Computed values

Within HSE06@PBE, cubic Ca2AlBiO6 [Fm-3m] (external pressure of 6 GPa) is found to have a calculated minimum direct band gap of 2.796 eV.
Within revPBE, CoSi [F-43m] is found to have a mean density of states in a window of roughly ±0.2 eV centred on EF of 0.525 states/eV per atom and a relative total energy (P213 phase taken as zero) of 948.2 meV/atom.
tetragonal Bi2PbSnO6 [P4/mmm] was studied in SevenNet-l3i5 (machine-learned potential), where its E_form equals -0.75 eV atom⁻¹.
An ultrathin sheet of HfSnSeS3 (uniaxial strain of +0.8% in the sheet plane, transverse to the shortest primitive vector) was studied in DFT-PBE, where its E(ε) − E(0) equals 0.365 meV/atom and its in-plane uniaxial stress (+ tensile, − compressive) equals 0.441 N/m.
Within rev-vdW-DF2, tetragonal Sr3Co2S5Cl2 [I4/mmm] is found to have an E_form of -1.50 eV atom⁻¹.
Within DFT-PBE, rhombohedral HfTaC2 [R-3m] is found to have a mean density of states in a window of roughly ±0.2 eV centred on EF of 0.277 states/eV per atom and a Fermi-surface average of vF of 7.512 10⁵ m/s.
Within rev-vdW-DF2, hexagonal TiReSe4 [P-6m2] is found to have a density of 7.220 g/cm³, a mean nearest-neighbour (NN) spacing of 2.546 Å, a unit-cell parameter a of 3.429 Å, a c-axis length of 12.42 Å and a ⟨dNN⟩ (Ti site, 6-fold coordination) of 2.561 Å.
trigonal TiSeS [P-3m1] (uniaxial [11-20] strain of +0.8%) was studied in GFN1-xTB (tight binding) (remark: doubtful: it relaxed to a cell whose proportions differ from the given one's by over 8%), where its average volume per atom equals 18.3 Å³/atom.
Within PET-MAD-S 1.6 (machine-learned potential), monoclinic PtPdSe2S2 [P2_1/c] is found to have an average volume per atom of 22.5 Å³/atom.
Within DFT-r2SCAN, CdCl2 [Pbcn] is found to have a calculated E_gap of 3.20 eV. Experiment gives CdCl2 (R-3m) a band gap of 6.4 eV (single crystal, near-normal-incidence reflectance).
Within PET-OMat-S (machine-learned potential), ilmenite-type MgGeO3 is found to have a bulk modulus B of 163 GPa. Measurements on MgGeO3 (R-3) find a bulk modulus of 195 GPa (ilmenite, diamond-anvil powder XRD).
trigonal Zn2SSe [P3m1] was studied in DFT-PBE, where its average volume per atom equals 21.8 Å³/atom.
Within PET-OMat-S (machine-learned potential), cubic VCo2Ge [Fm-3m] is found to have an average volume per atom of 12.0 Å³/atom.
monoclinic SnZn4SeTe4 [Cm] was studied in DFT (LDA) (remark: doubtful), where its E_form equals -0.21 eV atom⁻¹.
orthorhombic Mg3PAs [Cmme] (uniaxial [001] strain of -1.2%) was studied in DFT-PBEsol, where its distance from Mg to its farthest first-shell neighbor equals 2.673 Å and its mean lateral strain ε_lat equals 0.294 %.
Within PBE0, PbCl2-type ThO2 is found to have a calculated minimum direct band gap of 5.826 eV. When ThO2 (Fm-3m) is measured, the band gap is 5.75 eV.
trigonal VTaNbC3 [P-3m1] (ordered, space group P-3m1, 0% unlike pairs) was studied in vdW-DF-cx (remark: doubtful: it includes the strain energy of another functional's geometry), where its E_form equals -0.61 eV atom⁻¹.
Within MACE-MPA-0 (machine-learned potential), CrMn3O8 [C2/m] is found to have a G_VRH of 88.82 GPa and a VRH-averaged elastic modulus E of 229.1 GPa.
SrHfO3 [P4mm] was studied in DFT-PBEsol, where its lowest q = 0 optical phonon frequency ν_opt (minus sign if imaginary) equals 29.53 cm^-1, its ε∞ (isotropic average) equals 4.418, its static refractive index n(0) averaged over directions equals 2.102 and its birefringence Δn (ne − no) equals -0.002.
Within PBE+D3(BJ), trigonal Ga4SeS3 [P3m1] (uniaxial [1-100] strain of +1.2%) is found to have an average volume per atom of 22.6 Å³/atom.
monoclinic LiMnO2 [P2/c] (applied [001]–[010] shear of +3%) was studied in DFT-PBE (remark: doubtful: the differences between the cells may be largely numerical noise or rounding), where its effective mass of electrons equals 1.65 m_0.
hexagonal HfSiC2 [P6_3mc] was studied in DFT-PBE, where its density equals 7.195 g/cm³, its mean nearest-neighbour (NN) spacing equals 1.959 Å, its unit-cell parameter a equals 3.368 Å, its c-axis length equals 10.84 Å and its ⟨dNN⟩ (Hf site, 4-fold coordination) equals 2.131 Å.
trigonal InGaAlN3 [P3m1] (-0.75% biaxial strain parallel to (11-20)) was studied in DFT-PBE, where its E(ε) − E(0) equals 1.749 meV/atom and its mean in-plane normal stress in the tension-positive convention equals -3.454 GPa.
monoclinic Bi2Sb2SeTe5 [Cm] was studied in PBE+D3(BJ), where its average volume per atom equals 31.0 Å³/atom.
rhombohedral Sc4InN5 [R-3m] (+3% biaxial strain parallel to (0001)) was studied in DFT-r2SCAN, where its calculated minimum direct band gap equals 1.941 eV.
Within rev-vdW-DF2, rhombohedral ScZnInO4 [R3m] (+0.5% biaxial strain parallel to (0001)) is found to have an average volume per atom of 13.0 Å³/atom.
rhombohedral InGaPAs [R3m] (-1.5% biaxial strain parallel to (0001)) was studied in PBE0@PBE, where its calculated E_gap equals 1.56 eV.
Within PET-OMat-S (machine-learned potential), cubic perovskite CsMnF3 (in the unit cell of CsCdF3) is found to have a polycrystalline P-wave velocity of 3.752 km s⁻¹, a polycrystalline shear wave velocity of 2.179 km s⁻¹ and a Debye temperature from elastic constants of 269.8 K.
tetragonal TaNbO5 [I4mm] was studied in DFT-PBEsol, where its effective mass of electrons equals 0.38 m_0.
hexagonal Li3Sb [P63/mmc] was studied in DFT-HSE06, where its calculated minimum direct band gap equals 2.506 eV. Measurements on Li3Sb (Fm-3m) find a smallest direct gap of 3.1 eV (film, optical).
Within DFT-PBE, ErS [Fm-3m] (remark: not the ground state) is found to have a magnetization M of 1.12 μ_B/atom.
Within DFT (LDA), rhombohedral GeSiCSn [R3m] is found to have an average volume per atom of 17.7 Å³/atom.